Computed values

- Co3NiFe4 (Im-3m): HSE magnetic moment 2.54 μB/atom
- Fe8Ga2AlZn (P-1): PBEsol+SOC magnetic moment 1.50 μB/atom
- MgMn3OTe3 (C2): GGA-PBEsol magnetic moment 0.00 μB/atom
- BaCrNiAs2 (I-4m2), 8 GPa: vdW-DF-cx magnetic moment 0.38 μB/atom
- LaFe2Si (C2/m): r2SCAN+rVV10 magnetic moment 0.86 μB/atom
- CsFeF6 (R-3m): TM magnetic moment 0.38 μB/atom
- Ni5Ag3 (Cmmm): MVS magnetic moment 0.39 μB/atom
- Mn2CoGa (F-43m), under biaxial strain of +2.4% in the (111) plane, other dimensions fixed: LAK magnetic moment 2.05 μB/atom [observed: unstrained Mn2CoGa (F-43m): saturation moment per atom 0.505 μB (polycrystal, SQUID magnetometry at 5 K in 5 T)]
- Mn2Ge (P63/mmc): HISS magnetic moment 2.96 μB/atom
- Cu2Sb-type MnAlGe (P4/nmm), under biaxial strain of +2% in the (110) plane, other dimensions fixed: HSE12 magnetic moment 1.33 μB/atom [observed: unstrained MnAlGe (Cu2Sb type, P4/nmm): saturation moment per atom 0.567 μB]
- LaCoNiAs2 (I-4m2): rMS-RPBEl (remark: doubtful: it relaxed to a cell whose proportions differ from the given one's by over 8%) magnetic moment 0.33 μB/atom
- FeAl (Pm-3m): LDA magnetic moment 0.33 μB/atom
- BaAg2VS4 (I222): HSE magnetic moment 0.12 μB/atom
- InMnVBr6 (P312): optB86b-vdW magnetic moment 0.78 μB/atom
- CoWF6 (R-3): r²SCAN magnetic moment 0.12 μB/atom
- Mg4Mn4Si3Ge (I4mm), +0.5% [110] uniaxial strain: rev-vdW-DF2 (remark: not the ground state; doubtful: the result may owe much to the strain of another method's geometry) magnetic moment 0.66 μB/atom